First-principles data

IrCu2Zn (space group No. 139)
functional: DFT-PBEsol
volume per atom: 12.6 Å^3/atom

NiAs-type MgTe (space group No. 194), (11-20) in-plane biaxial strain of -3%
functional: DFT (r2SCAN)
volume per atom: 25.4 Å^3/atom
experimental value: unstrained MgTe (P63mc): volume 33.00 Å³/atom (diffraction)

Ti5V3 (space group No. 123)
functional: DFT-PBEsol
volume per atom: 15.1 Å^3/atom

TaAu (space group No. 123)
functional: HISS
volume per atom: 17.2 Å^3/atom

Y6Al2O (space group No. 225)
functional: SCAN+rVV10
volume per atom: 24.1 Å^3/atom

KLiS (space group P63/mmc)
functional: DFT (LDA)
volume per atom: 21.1 Å^3/atom

SrPtZnAl2 (space group No. 107)
functional: SevenNet-l3i5 (machine-learned potential)
volume per atom: 20.9 Å^3/atom

Hf4PdGa (space group No. 97)
functional: vdW-DF3-opt2
volume per atom: 19.2 Å^3/atom